DFT results

At the r2SCAN level, NiCuAl2 (R3m) shows a lowest ω$_{opt}$(Γ) (< 0 if imaginary) of 100.9 cm-1.
According to PBEsol, Ru (+2% [1$\bar{1}$00] uniaxial strain, lateral dimensions fixed) (remark: doubtful: the k-mesh, or the interpolation on it, may be too coarse) has a lowest ω$_{opt}$(Γ) (< 0 if imaginary) of 194.3 cm-1.
According to PBEsol, Al$_{2}$Mo$_{3}$W$_{3}$ (Pmm2, No. 25) has a lowest ω$_{opt}$(Γ) (< 0 if imaginary) of 126.8 cm-1, an electron-phonon coupling strength λ of 0.362 and a mean free path l$_{e}$ of conduction electrons at 300 K of 6.650 nm.
At the r2SCAN level, InLuScZn (I4/mmm, No. 139) ((110)-plane biaxial strain: -3%) shows a lowest ω$_{opt}$(Γ) (< 0 if imaginary) of 64.02 cm-1.
At the rVV10 level, CaMn2O8 (P-3m1) shows a lowest ω$_{opt}$(Γ) (< 0 if imaginary) of 52.23 cm-1.
At the PBEsol level, In3Ga2P4As (Imm2) shows a lowest ω$_{opt}$(Γ) (< 0 if imaginary) of 49.06 cm-1.
According to r2SCAN, GeS$_{2}$ (I$\bar{4}$2d, No. 122) (+2.4% [110] uniaxial strain, lateral dimensions fixed) has a lowest ω$_{opt}$(Γ) (< 0 if imaginary) of 95.97 cm-1.
At the r2SCAN level, Hf$_{5}$Pd$_{3}$ (P4/mmm, No. 123) shows a lowest ω$_{opt}$(Γ) (< 0 if imaginary) of 42.55 cm-1.
According to Stillinger-Weber (force field), TeZn (P6$_{4}$22, No. 181) (+2.25% [0001] uniaxial strain, lateral dimensions fixed) (remark: doubtful: it relaxed to a cell whose proportions differ from the given one's by over 8%) has a lowest ω$_{opt}$(Γ) (< 0 if imaginary) of 52.61 cm-1.
According to HSE06+D3(BJ), O$_{5}$V$_{2}$ (P$\bar{1}$, No. 2) (+2% [100] uniaxial strain, lateral dimensions fixed) has a lowest ω$_{opt}$(Γ) (< 0 if imaginary) of 75.99 cm-1.
At the LDA level, InP ((110) in-plane biaxial strain of +2%, no out-of-plane cell relaxation) shows a lowest ω$_{opt}$(Γ) (< 0 if imaginary) of 288.1 cm-1.
According to r2SCAN+D3(BJ), LaSc2F3At6 (Cm) (on the lattice of LaY2F3At6) has a lowest ω$_{opt}$(Γ) (< 0 if imaginary) of -108.6 cm-1.
According to SevenNet-0 (machine-learned potential), InAl4BSb6 (P3m1) has a lowest ω$_{opt}$(Γ) (< 0 if imaginary) of 18.12 cm-1.
According to PET-OMat-S (machine-learned potential), ScV3B8 (P6/mmm) has a lowest ω$_{opt}$(Γ) (< 0 if imaginary) of 163.2 cm-1.
At the PET-OMAD-S (machine-learned potential) level, HgS$_{4}$Te$_{2}$Zn$_{5}$ (R3, No. 146) (shear strain of +4.5% between the [11$\bar{2}$0] and [0001] directions) shows a lowest ω$_{opt}$(Γ) (< 0 if imaginary) of 41.23 cm-1.
At the PBEsol level, BaAgSeF (P4/nmm) (+3% uniaxial strain along [100]) shows a lowest ω$_{opt}$(Γ) (< 0 if imaginary) of 48.59 cm-1.
According to PBEsol, AsGaInN (P3m1, No. 156) has a lowest ω$_{opt}$(Γ) (< 0 if imaginary) of 31.10 cm-1.
At the PBEsol level, Li2Ca2SbBi (P-6m2) shows a lowest ω$_{opt}$(Γ) (< 0 if imaginary) of -69.73 cm-1.
At the N12 level, chalcopyrite AgGaS$_{2}$ (uniaxial [001] strain of +1.5%) shows a lowest ω$_{opt}$(Γ) (< 0 if imaginary) of 43.65 cm-1, a ⟨ε$_{∞}$⟩ of 6.370 and a static refractive index n(0) averaged over directions of 2.524. In the lab, unstrained AgGaS2 (I-42d) shows an electronic permittivity of 5.7 (optical reflectivity). In the lab, unstrained AgGaS2 (chalcopyrite, I-42d) shows a refractive index of 2.32.
At the PBEsol level, IO$_{3}$Rb (R3m, No. 160) shows a lowest ω$_{opt}$(Γ) (< 0 if imaginary) of 78.56 cm-1.
According to PET-OMAD-S (machine-learned potential), AlPd$_{2}$Y (P6$_{3}$/mmc, No. 194) (shear strain of +1.12% between the [11$\bar{2}$0] and [1$\bar{1}$00] directions) has a lowest ω$_{opt}$(Γ) (< 0 if imaginary) of 77.64 cm-1.
At the r2SCAN+D3(BJ) level, Si$_{4}$Ta$_{3}$Te$_{4}$Zr (I4mm, No. 107) ((001)-plane biaxial strain: -1.2%) shows a lowest ω$_{opt}$(Γ) (< 0 if imaginary) of 72.88 cm-1.
At the PBEsol level, SnGeO4 (I-4m2) shows a lowest ω$_{opt}$(Γ) (< 0 if imaginary) of 142.5 cm-1, an isotropic average of the lattice thermal conductivity tensor at 300 K of 10.92 W/m·K, a κ$_{lat}$ ⊥ c at 300 K of 11.49 W/m·K, a c-axis phonon thermal conductivity κ$_{ph}$ at T = 300 K of 9.795 W/m·K and an average κ$_{L}$ at 300 K (isotopically pure) of 11.07 W/m·K.
According to MACE-MPA-0 (machine-learned potential), CoI$_{6}$Na$_{2}$Sn (R3, No. 146) has a lowest ω$_{opt}$(Γ) (< 0 if imaginary) of 33.78 cm-1.
According to r2SCAN, MgPb$_{2}$Se$_{4}$Sn (P2/m, No. 10) has a lowest ω$_{opt}$(Γ) (< 0 if imaginary) of 32.90 cm-1.
At the r2SCAN level, LaNaO$_{4}$Sn (P4/nmm, No. 129) shows a lowest ω$_{opt}$(Γ) (< 0 if imaginary) of -39.57 cm-1, a ⟨ε$_{∞}$⟩ of 3.775, a static refractive index n(0) averaged over directions of 1.943 and a birefringence (n$_{e}$ − n$_{o}$) of -0.025.
According to GFN1-xTB (tight binding), SnGe3Si6 (Imm2) has a lowest ω$_{opt}$(Γ) (< 0 if imaginary) of 40.27 cm-1.
At the r2SCAN level, As$_{4}$HgIn$_{4}$Te (R3m, No. 160) shows a lowest ω$_{opt}$(Γ) (< 0 if imaginary) of 18.80 cm-1.
According to HSE06, MnTe (P63mc) (on the lattice of CdTe) has a lowest ω$_{opt}$(Γ) (< 0 if imaginary) of 41.78 cm-1.
At the r2SCAN+D3(BJ) level, Br$_{5}$K$_{2}$P (I4mm, No. 107) (in the K$_{2}$PCl$_{5}$ lattice) shows a lowest ω$_{opt}$(Γ) (< 0 if imaginary) of -25.35 cm-1, a ⟨ε$_{∞}$⟩ of 4.197, a static refractive index n(0) averaged over directions of 2.049 and a birefringence (n$_{e}$ − n$_{o}$) of -0.299.
At the CHGNet 0.3.0 (machine-learned potential) level, B$_{3}$Mo (R$\bar{3}$m, No. 166) ((0001)-plane biaxial strain: +1.6%) shows a lowest ω$_{opt}$(Γ) (< 0 if imaginary) of 159.8 cm-1.
At the r2SCAN level, CsI$_{6}$LaNa$_{2}$ (R3, No. 146) shows a lowest ω$_{opt}$(Γ) (< 0 if imaginary) of 25.65 cm-1, a ⟨ε$_{∞}$⟩ of 3.229, a static refractive index n(0) averaged over directions of 1.797 and a birefringence (n$_{e}$ − n$_{o}$) of -0.003.